[r2SCAN meta-GGA] rhombohedral Ag1 Al2 Zn1 (space group #160): cell volume per atom = 15.8 Å^3/atom
[r2SCAN meta-GGA] orthorhombic Mo1 Si1 Zr1 (space group #62): cell volume per atom = 16.9 Å^3/atom
[r2SCAN meta-GGA] orthorhombic B2 Fe1 W2 (space group #71): cell volume per atom = 10.3 Å^3/atom
[r2SCAN+rVV10] orthorhombic Ir1 Ru2 (space group #63): cell volume per atom = 13.6 Å^3/atom
[r2SCAN meta-GGA] SrPd4Pb2 (space group I4/mcm): cell volume per atom = 21.3 Å^3/atom
[HSE06 hybrid DFT] tetragonal B1 Ge1 Li1 O4 (space group #82): cell volume per atom = 10.0 Å^3/atom [experiment: volume = 9.99 Å³/atom (diffraction)]
[r2SCAN+rVV10] tetragonal ordered Mg0.4Cd0.6Se (space group #119): cell volume per atom = 27.4 Å^3/atom
[r2SCAN+rVV10] rhombohedral La5 S1 Sb4 (space group #166): cell volume per atom = 32.8 Å^3/atom
[HSEsol] tetragonal Be15 Ga1 P32 Sn16 (space group #81): cell volume per atom = 19.5 Å^3/atom
[r2SCAN+U] monoclinic O6 Ta1 Ti2 (space group #12): cell volume per atom = 10.7 Å^3/atom
[r2SCAN+rVV10] pyrite-type CuSe2: cell volume per atom = 18.9 Å^3/atom [experiment: CuSe2 (Pnnm): volume = 19.43 Å³/atom (diffraction)]
[r2SCAN meta-GGA] orthorhombic B3 Ni1 W3 (space group #63): cell volume per atom = 10.3 Å^3/atom